Simulation summary

1. TiGe (F-43m): DFT-PBE (remark: without LO-TO splitting) highest Γ-point phonon frequency 244 cm-1
2. CdS (P63mc), on the lattice of CdSe: DFT (LDA) (remark: without LO-TO splitting) highest Γ-point phonon frequency 253 cm-1 [experiment: CdS (F-43m): highest zone-centre phonon 246 cm⁻¹ (film, 4.1 nm, 100 K, in situ resonant Raman)]
3. Pb2HfSnO6 (P4mm): MACE-MPA-0 (machine-learned potential) (remark: without LO-TO splitting) highest Γ-point phonon frequency 694 cm-1
4. Sr2HfSnO6 (C2/m): MACE-MPA-0 (machine-learned potential) (remark: without LO-TO splitting) highest Γ-point phonon frequency 734 cm-1
5. Pt2Au (P-3m1), on the lattice of Pt2Pd: SevenNet-l3i5 (machine-learned potential) (remark: without LO-TO splitting) highest Γ-point phonon frequency 156 cm-1
6. HfV₂C₃ (C2/m): SevenNet-l3i5 (machine-learned potential) (remark: without LO-TO splitting) highest Γ-point phonon frequency 726 cm-1
7. ordered Ge₀.₂₅Si₀.₇₅O₂ (Cmmm), (010)-plane biaxial strain: +1.5%: PET-MAD-S 1.6 (machine-learned potential) (remark: without LO-TO splitting) highest Γ-point phonon frequency 891 cm-1
8. Ti2N2O (Imm2), on the lattice of Ge2N2O: DFT-PBEsol (remark: without LO-TO splitting) highest Γ-point phonon frequency 870 cm-1
9. rock-salt MgO, (111)-plane biaxial strain: +1.6%: DFT-PBE (remark: without LO-TO splitting) highest Γ-point phonon frequency 348 cm-1 [experiment: unstrained MgO (rocksalt, Fm-3m): highest zone-centre phonon 401 cm⁻¹ (powder, IR absorption)]
10. B2 TiRu: SevenNet-0 (machine-learned potential) (remark: without LO-TO splitting) highest Γ-point phonon frequency 148 cm-1
11. ordered Ga₀.₅Al₀.₅N (R3m): SevenNet-0 (machine-learned potential) (remark: without LO-TO splitting) highest Γ-point phonon frequency 670 cm-1
12. AuGaSSe (I2₁2₁2₁): DFT-PBE (remark: without LO-TO splitting) highest Γ-point phonon frequency 316 cm-1